Simulation summary

When InSe (P-6m2) at ambient pressure is measured, the band gap is 1.31 eV (4 K, near-band-edge photoluminescence peak). Calculations on ε-indium(II) selenide (P$\bar{6}$m2) (at 4 GPa) with HSEsol yield a calculated energy gap of 1.19 eV.